DFT results

Calculations on GaVO4 in Cmcm with HSE06 yield a computed minimum direct energy gap of 4.99 eV, a mass density of 4.44 g/cc and a signed distance to the hull of all other phases (positive above) of 9 meV atom⁻¹. With HSE06, we obtain for TlAuS2 in C2/m a computed minimum direct energy gap of 0.81 eV, a computed fundamental gap including spin–orbit effects of 0.34 eV, a mass density of 6.77 g/cc and a signed distance to the hull of all other phases (positive above) of 61 meV atom⁻¹. Calculations on Ag2InGaTe4 in I-4 with HSE06+D3 yield a computed minimum direct energy gap of 1.27 eV, a computed fundamental gap including spin–orbit effects of 1.03 eV, a mass density of 6.15 g/cc and a signed distance to the hull of all other phases (positive above) of 2 meV atom⁻¹. Measurements on AgGa0.5In0.5Te2 (alloy, I-42d) find a band gap of 1.16 eV (film, 295 K, optical absorption edge) and a band gap of 1.14 eV (film, optical absorption). With HSE06+D3, we obtain for cadmium hydroxychloride in P63mc a computed minimum direct energy gap of 4.09 eV, a computed fundamental gap including spin–orbit effects of 4.07 eV, a mass density of 4.68 g/cc and a signed distance to the hull of all other phases (positive above) of -33 meV atom⁻¹. With HSE06, we obtain for chalcopyrite-ordered In0.5Ga0.5As a computed minimum direct energy gap of 0.86 eV. In the lab, In0.5Ga0.5As (alloy, F-43m) shows a band gap of 0.81 eV. Calculations on Mg7Mn8Sc4O21 in C2/m with HSE06 yield a computed minimum direct energy gap of 3.67 eV, a mass density of 4.34 g/cc and a signed distance to the hull of all other phases (positive above) of 62 meV atom⁻¹. With HSE06, we obtain for Zn4PS2Br in Pmn21 a computed minimum direct energy gap of 2.75 eV, a computed fundamental gap including spin–orbit effects of 2.75 eV, a mass density of 4.15 g/cc and a signed distance to the hull of all other phases (positive above) of 16 meV atom⁻¹. Calculations on Cu2HgO4 in I41/a with r2SCAN+U+rVV10 yield a computed minimum direct energy gap of 0.50 eV. Calculations on Hf2GeO5 in P21/c with HSE06 yield a computed minimum direct energy gap of 3.58 eV, a computed fundamental gap including spin–orbit effects of 3.57 eV, a mass density of 8.29 g/cc and a signed distance to the hull of all other phases (positive above) of 57 meV atom⁻¹. With HSE06, we obtain for BaMgO2 in P3121 a computed minimum direct energy gap of 4.86 eV. With HSE06, we obtain for copper metavanadate in Pbcn a computed minimum direct energy gap of 3.72 eV. With HSE06, we obtain for Mg2HfSn3I14 in P1 a computed minimum direct energy gap of 2.38 eV and a mass density of 4.39 g/cc.